Calculated properties

Task: estimate the DFT-LDA result for VTiSi4(110) surface [F222] (8.1 Å thick layer).
Answer: density of states within about 0.2 eV of the Fermi level 0.667 states/eV per atom

Task: estimate the DFT (PBE) result for ordered Ta0.5Nb0.5Ru [P4/mmm] (-0.8% biaxial strain in the (001) plane).
Answer: density of states within about 0.4 eV of the Fermi level 0.838 states/eV per atom

Q: What does rSCAN give for an isolated sheet of SnTaS4 (remark: doubtful)?
A: The work function is 5.6 eV.

Q: What does PET-MAD-S 1.6 (machine-learned potential) give for ordered Ge0.8Si0.2 [C2/m]?
A: The volume is 22 Å³/atom.

Task: estimate the LAK result for GaIn4As4Sb(11-20) surface [R3m] (8.6 Å thick layer).
Answer: ionization energy 5.1 eV

Q: What does r2SCAN+D3(BJ) give for Se substituting for Cl in α-BeCl2 [Ibam] (5% Se)?
A: The theoretical widest gap near the Fermi level is 4.480 eV and the theoretical gap between filled and empty levels is 1.588 eV.

Q: What does DFT (PBE) give for ordered Hg0.5Zn0.5Te [P-4m2]?
A: The elastic constant C44 is 30.47 GPa, the Poisson's ratio (Hill average) is 0.319, the longitudinal speed of sound in a polycrystal is 3.423 km/s, the transverse speed of sound in a polycrystal is 1.766 km/s and the elastic Debye temperature is 185.0 K.

Task: estimate the DFT (PBE) result for HfWO4 [Cmmm].
Answer: bulk modulus 229 GPa

Q: What does DFT (PBEsol) give for Br-site I (I_Br) in antimony selenide bromide (SbSeBr) [Pnma] (1/8 substitution)?
A: The lattice constant a is 8.251 Å, the lattice constant b is 3.992 Å, the lattice constant c is 10.44 Å, the mean distance from the doped site to its 2 nearest neighbours is 3.129 Å and the change in volume per atom is 1.184 %.

Task: estimate the DFT (r2SCAN) result for the (010) surface of BiSbTe4 [C2/m] (4.6 Å film).
Answer: electron affinity 3.5 eV

Q: What does DFT (PBE) give for Cu2O [Pn-3m]?
A: The volume is 13 Å³/atom.
Measurements on it find a volume of 12.96 Å³/atom (diffraction).

Q: What does DFT (PBEsol) give for α-stannous sulfide?
A: The theoretical smallest direct gap is 1.021 eV.
In the lab, SnS (Pnma) shows a smallest direct gap of 1.3 eV (alpha-SnS, orthorhombic Pnma, single crystal, 300 K, spectroscopic ellipsometry).